rVV10 predicts that Lu in P63/mmc has an elastic modulus C33 of 101 GPa, an elastic modulus C44 of 31.7 GPa and an elastic modulus C66 of 32.4 GPa. In the lab, it shows a C33 of 81.83 GPa (hcp, single crystal, 198 K), a C44 of 26.8 GPa (295 K, measured values compiled by Hearmon) and a C66 of 29.12 GPa (hcp, single crystal, 77.2 K). PBE predicts that tetragonal TiBe12 has an elastic modulus C33 of 292 GPa, an elastic modulus C44 of 127 GPa and an elastic modulus C66 of 116 GPa. PBE predicts that Ni3Si in Pm-3m has an elastic modulus C33 of 311 GPa, an elastic modulus C44 of 131 GPa and an elastic modulus C66 of 131 GPa. revTPSS predicts that Mo2N in I4_1/amd has an elastic modulus C33 of 417 GPa, an elastic modulus C44 of 51.7 GPa and an elastic modulus C66 of 157 GPa.